Calculated properties

r2SCAN+rVV10 predicts that Na2GeICl3 (space group Imm2) has a volume of 27.1 Å3/atom.
PBEsol predicts that Ac4Cd3In5 (space group P3m1) has a volume of 29.2 Å3/atom.
r2SCAN predicts that CoAl3 (space group P63/mmc) has a volume of 13.8 Å3/atom.
r2SCAN gives Li2BaTe2 (space group Pnma) a volume of 29.4 Å3/atom.
r2SCAN predicts that AlSiCN (space group Pmn2_1) has a volume of 10.4 Å3/atom.
r2SCAN gives Ag (space group Pmna) a volume of 17.5 Å3/atom. In experiments on Ag (Fm-3m), the volume is 16.87 Å³/atom (diffraction).
r2SCAN gives Ag2Te3 (space group R-3m) a volume of 25.9 Å3/atom.
HSE06 predicts that In6WO12 (space group R-3) has a volume of 12.3 Å3/atom. As measured, it has a volume of 12.19 Å³/atom (diffraction).
HSE06 predicts that BiAs3O6 (space group P2_13) has a volume of 19.4 Å3/atom.
r2SCAN gives Hf3CoRh2Bi3 (space group Pnma) a volume of 20.5 Å3/atom.
HSE06 gives ZnAl2Te4 (space group P-42c) a volume of 31.1 Å3/atom.
r2SCAN predicts that Sc17CO6N10 (space group C2/m) has a volume of 11.3 Å3/atom.
r2SCAN predicts that Ba2CaZn2As2F4 (space group I4/mmm) has a volume of 19.2 Å3/atom.
r2SCAN predicts that YbMn4Be10As10 (space group C2/m) has a volume of 15.9 Å3/atom.
r2SCAN+rVV10 predicts that Li3SrNiBi5 (space group C2/m) has a volume of 25.1 Å3/atom.
r2SCAN predicts that MnCoAs (space group F-43m) has a volume of 14.2 Å3/atom.
r2SCAN+rVV10 gives TlAl2As3 (space group Cmc21) a volume of 24.8 Å3/atom.
r2SCAN+rVV10 predicts that CsSrAsSe4 (space group P2_12_12_1) has a volume of 32.8 Å3/atom.
HSE06 gives LuTaO4 (space group P2/c) a volume of 12.4 Å3/atom. In experiments on it, the volume is 11.92 Å³/atom (diffraction).
r2SCAN+U predicts that V2SiO4 (space group Pnma) has a volume of 11.1 Å3/atom.
r2SCAN predicts that B2O3-I has a volume of 9.2 Å3/atom. Experiment gives it a volume of 9.05 Å³/atom (diffraction).
r2SCAN gives Mn3Al4Ge2 (space group C2) a volume of 14.2 Å3/atom.
r2SCAN predicts that Y2TeO6 (space group P321) has a volume of 13.7 Å3/atom. When Y2TeO6 (P212121) is measured, the volume is 13.08 Å³/atom (293 K, diffraction).
r2SCAN predicts that LiTi2N3 (space group C2/m) has a volume of 9.3 Å3/atom.
r2SCAN predicts that ThB12 (space group Fm-3m) has a volume of 8.4 Å3/atom.
r2SCAN gives Sc4NbN5 (space group I4/m) a volume of 11.1 Å3/atom.
r2SCAN gives Na2CoF4 (space group Pbam) a volume of 12.0 Å3/atom.
r2SCANh gives monoclinic ZnMoO4 a volume of 10.8 Å3/atom. When ZnMoO4 (P-1) is measured, the volume is 14.27 Å³/atom (diffraction).
r2SCAN gives Mo2Si (space group P6_222) a volume of 14.4 Å3/atom.
r2SCAN+U gives monoclinic CuNb2O6 (space group P2_1/c) a volume of 11.4 Å3/atom. Measurements on it find a volume of 11.35 Å³/atom (diffraction).
PBEsol gives CoAl4Ge (space group I4/mcm) a volume of 15.3 Å3/atom.
HSEsol gives BaLaHfIrS6 (space group P2_1) a volume of 21.4 Å3/atom.